Calculated properties

rock-salt rubidium hydride (space group Fm-3m, No. 225)
functional: DFT (PBE)
theoretical minimum direct band gap: 2.921 eV
observed: optical gap 4.91 eV (at an unstated temperature, by optical transmission)

rock-salt scandium monoselenide
functional: DFT (PBEsol)
elastic tensor component C44: 23.89 GPa
VRH Poisson's ratio: 0.292
aggregate compressional wave velocity VP: 5.363 km/s
aggregate shear-wave velocity VS: 2.907 km/s
Debye temperature derived from elastic moduli: 358.1 K

TaVC2 (space group P-6m2)
functional: DFT (PBEsol)
atomic volume: 11.7 Å³ per atom

B2NP (space group P-4m2), +0.5% uniaxial strain along [001]
functional: DFT-LDA
atomic volume: 8.5 Å³ per atom

zinc-blende beryllium selenide
functional: WC
directional harmonic mean hole mass ⟨1/mh*⟩⁻¹: 0.352 m₀

SrMg2As2 (space group P-3m1, No. 164)
functional: DFT (PBEsol)
density ρ: 3.860 g/cm³
cell length a: 4.400 Å
lattice constant c: 7.341 Å

Au2CuIn (space group P3m1, No. 156), cell parameters taken from Au2AgIn
functional: r2SCAN meta-GGA
mean Fermi speed: 10.27 10⁵ m/s

InGaP2 (space group P3m1, No. 156), +1.2% axial strain in the [0001] direction
functional: DFT (PBEsol)
aggregate shear-wave velocity VS: 2.965 km/s
Debye temperature derived from elastic moduli: 346.2 K

InBN2 (space group P-4m2, No. 115), -0.5% (001) biaxial strain
functional: PET-OMAD-S (machine-learned potential)
atomic volume: 9.9 Å³ per atom

rock-salt indium monotelluride, at p = 4 GPa
functional: DFT (PBEsol)
atomic volume: 27.2 Å³ per atom
observed: InTe (Fm-3m) at ambient pressure: volume 29.22 Å³/atom (diffraction)

Ba2AlGaSi2H2 (space group Cm, No. 8)
functional: DFT (PBEsol)
remark: doubtful
me*: 0.27 m₀

RbYS2 (space group R-3m, No. 166), -2% (0001) biaxial strain
functional: DFT (PBEsol)
strain perpendicular to the (0001) plane: 1.261 %

yttrium orthovanadate (YVO4) (space group I4_1/amd, No. 141)
functional: DFT (PBEsol)
polycrystalline shear modulus in the Voigt-Reuss-Hill approximation: 50.70 GPa
Young's modulus (Voigt–Reuss–Hill average): 135.5 GPa
elastic tensor component C11: 248.0 GPa
elastic tensor component C12: 50.60 GPa
elastic tensor component C13: 87.23 GPa
elastic tensor component C33: 316.1 GPa
observed: Young's modulus 133 GPa, C11 244.5 GPa (zircon, 300 K, ultrasonic), C12 48.9 GPa, C13 81.2 GPa, C33 313.7 GPa (zircon, 300 K, ultrasonic)

CsCl-type RuGa
functional: PET-OMAD-S (machine-learned potential)
remark: without LO-TO splitting
ω_max(Γ): 221 cm-1

AlAg (space group P3m1, No. 156)
functional: r2SCAN meta-GGA
N(E) within ~0.2 eV of EF: 0.247 states/eV per atom
mean Fermi speed: 8.398 10⁵ m/s
isotropically averaged Drude plasma energy: 6.625 eV
bare in-plane plasma frequency ωp,ab: 6.811 eV
c-axis Drude plasma frequency: 6.237 eV
ρ0λ averaged over transport directions: 12.29 10⁻¹⁶ Ω m²

NbMoRhAl (space group P4mm, No. 99)
functional: PET-OMat-S (machine-learned potential)
atomic volume: 15.7 Å³ per atom

half-Heusler hafnium nickel tin (space group F-43m, No. 216), +2.4% (001) biaxial strain
functional: HSE06 hybrid DFT
theoretical minimum direct band gap: 1.321 eV

KO3Br (space group R3m, No. 160)
functional: r2SCAN meta-GGA
me*: 0.66 m₀

TiTaN2 (space group P-6m2, No. 187)
functional: r2SCAN meta-GGA
room-temperature resistivity: 32.8 μΩ cm

CaHg (space group R-3m, No. 166)
functional: PET-OMAD-S (machine-learned potential)
bulk elastic modulus: 39 GPa

YRh3Ga (space group Pm-3m)
functional: DFT (PBEsol)
N(E) within ~0.2 eV of EF: 0.976 states/eV per atom
polycrystalline shear modulus in the Voigt-Reuss-Hill approximation: 33.24 GPa
Young's modulus (Voigt–Reuss–Hill average): 92.43 GPa
elastic tensor component C11: 331.3 GPa
elastic tensor component C12: 44.82 GPa
elastic tensor component C44: 4.11 GPa

WNbMo2 (space group Fm-3m, No. 225)
functional: MACE-MPA-0 (machine-learned potential)
aggregate compressional wave velocity VP: 6.365 km/s
aggregate shear-wave velocity VS: 3.213 km/s
Debye temperature derived from elastic moduli: 422.2 K

rhombohedral sodium azide
functional: PBEsol+D3(BJ)
directional harmonic mean hole mass ⟨1/mh*⟩⁻¹: 2.173 m₀

ScAl2In (space group P4/mmm, No. 123)
functional: DFT (PBE)
atomic volume: 19.1 Å³ per atom

L12 ScGa3 (space group Pm-3m, No. 221), -1.5% (111) biaxial strain
functional: DFT (PBE)
remark: doubtful
mean Fermi speed: 6.204 10⁵ m/s

WC-type tantalum nitride, at p = 3 GPa
functional: r2SCAN meta-GGA
cell length a: 2.928 Å
lattice constant c: 2.878 Å
density ρ: 15.16 g/cm³
⟨dNN⟩: 2.220 Å
min. Ta–1NN distance: 2.220 Å
largest Ta–ligand distance in the first coordination shell: 2.220 Å
observed: TaN (P-6m2) at ambient pressure: a = 2.934, c = 2.883 Å (powder XRD refinement); TaN (phase not stated) at ambient pressure: density 14.4 g/cm³

RuAu (space group P-6m2, No. 187)
functional: DFT (PBEsol)
bulk elastic modulus: 246 GPa

In2Ni (space group I4/mcm)
functional: MACE-MPA-0 (machine-learned potential)
bulk elastic modulus: 72 GPa

TaTiMo (space group P3m1, No. 156)
functional: optB88-vdW
formation energy: -0.11 eV per atom

Mg3Sb2 (space group P-3m1)
functional: DFT (PBEsol)
atomic volume: 25.8 Å³ per atom
observed: volume 26.18 Å³/atom (diffraction)

NbRe (space group Cmme, No. 67)
functional: r2SCAN meta-GGA
theoretical band-gap energy: 0.00 eV
observed: NbRe (phase not stated): band gap 0 eV (a metal, no gap)

zinc-blende gallium phosphide, -1.2% (001) biaxial strain
functional: revPBE
me*: 0.32 m₀
observed: GaP (F-43m): electron mass 0.25 m_e (n-type, cyclotron mass, B along [100], pulsed-field cyclotron resonance)